Calculated properties

Compound & Symmetry & Case & Method & Remark & Result & measured \\
\hline
monoclinic InAl$_{3}$GaSb$_{5}$ & Cm & - & r²SCAN & - & average volume per atom 30.5 A^3/atom & - \\
rhombohedral Zn$_{3}$Cd$_{2}$S$_{4}$Se & R3m & - & GGA-PBEsol & - & conduction-band effective mass 0.13 m0 & - \\
sulvanite (VCu$_{3}$S$_{4}$) & - & Sn$_{V}$, 1 in 4 & r²SCAN+D3(BJ)-ATM & - & ΔE$_{sub}$ 4.77 eV & - \\
güggenite (Cu$_{2}$MgO$_{3}$) & - & (100) slab, 8.1 Å film & PW91 & - & EA 4.43 eV & - \\
rock-salt ScN & - & Ta$_{Sc}$, 1 in 16 & GGA-PBE & - & ΔE$_{sub}$ 0.49 eV & - \\
cubic Laves phase Al$_{2}$Sr & - & - & r²SCAN & - & a-axis lattice constant 8.265 angstrom & a = 8.325 Å \\
monoclinic In$_{4}$N$_{3}$Cl$_{3}$ & Cm & - & GGA-PBEsol & doubtful: the gap is so narrow that the bands may be crossed or inverted & calculated band gap 0.12 eV & - \\
orthorhombic MoW$_{2}$Si$_{6}$ (001) surface & C222 & 19.8 Å film & GGA-PBEsol & - & surface energy σ 2.26 J/m^2 & - \\
C11b Al$_{2}$Fe (110) surface & - & 8.4 Å film & MEAM (force field) & - & surface energy σ 1.06 J/m^2 & - \\
LiI & P63mc & (10-10) surface, 7.9 Å film & TPSS & doubtful: it includes the strain energy of another functional's geometry & surface energy σ 0.10 J/m^2 & - \\
zinc-blende SiGe (110) surface & - & 9.9 Å film, hydrogen-capped & MACE-MPA-0 (machine-learned potential) & - & γ (relative to bulk and molecular H$_{2}$) 0.153 J/m^2 & - \\
MnP-type RuP (100) surface & - & 5.5 Å film & GGA-PBEsol & - & surface energy σ 2.54 J/m^2 & - \\
monoclinic TiHfO$_{4}$ & P2/c & - & SCAN & - & calculated band gap 3.18 eV & TiHfO4 (orthorhombic, Pbcn): optical gap = 3.42 eV (film, annealed, indirect allowed transition, XPS Hf:Ti 0.38:0.62, optical absorption) \\
tetragonal Si$_{2}$GeC & P-4m2 & - & GGA-PBE & - & electronic density of states near the Fermi level (within about 0.4 eV) 0.147 states/eV per atom & - \\
tetragonal VNb$_{2}$CN$_{2}$ & I4/mmm & neutral Va$_{Nb}$, 30-atom cell & optB86b-vdW & - & electronic density of states near the Fermi level (within about 0.4 eV) 0.447 states/eV per atom & - \\
tetragonal HgZnS$_{2}$ & P-4m2 & - & r²SCAN+D3(BJ) & - & calculated band gap 0.97 eV & - \\
orthorhombic VWO$_{4}$ (010) surface & Cmmm & 10.3 Å film & GGA-PBE & - & calculated band gap 0.00 eV & - \\
monoclinic Nb$_{2}$Se$_{3}$SBr$_{4}$ & Cm & - & PBE+D3(BJ) & - & orientationally averaged effective hole mass (harmonic average) 1.632 m0; Hill shear modulus 16.09 GPa; modulus of elasticity (Hill average) 40.21 GPa; highest phonon frequency at q = 0 for the cell used in the calculation 457.8 cm^-1; NbSe$_{2}$Br$_{2}$–NbS$_{2}$Br$_{2}$ mixing energy (C2/m endmembers as reference) 4.448 meV atom⁻¹; ν$_{VRH}$ 0.250 & - \\
orthorhombic GeSiO$_{4}$ (100) surface & Pmn2$_{1}$ & 7.0 Å film & GGA-PBE & - & VBM depth below vacuum 6.91 eV & - \\
triclinic Mg$_{4}$Ca$_{2}$AsN$_{3}$ & P1 & La$_{Ca}$ (5-fold site), 1 in 6 & r²SCAN+D3(BJ)-ATM & - & net magnetic moment of the simulation cell (spin only) 1 Bohr magnetons; largest atomic spin magnetic moment 0.063 Bohr magnetons & - \\
orthorhombic AlYSi & Cmcm & neutral Al$_{Y}$, 36-atom cell, from the pure elements & DFT-LDA & doubtful: it includes the strain energy of another functional's geometry & energy of formation 3.36 eV & - \\
NiCuAl & P3m1 & (11-20) surface, 8.0 Å film & r²SCAN & doubtful: it includes the strain energy of another functional's geometry & surface energy σ 1.77 J/m^2 & - \\
rhombohedral GeSb$_{2}$Te$_{4}$ & R3m & nanosheet, 1 layer & HSE & - & calculated direct band gap 0.729 eV & - \\
orthorhombic Al$_{4}$CuPt & Cmme & - & GGA-PBE & - & electronic density of states near the Fermi level (within about 0.4 eV) 0.395 states/eV per atom & - \\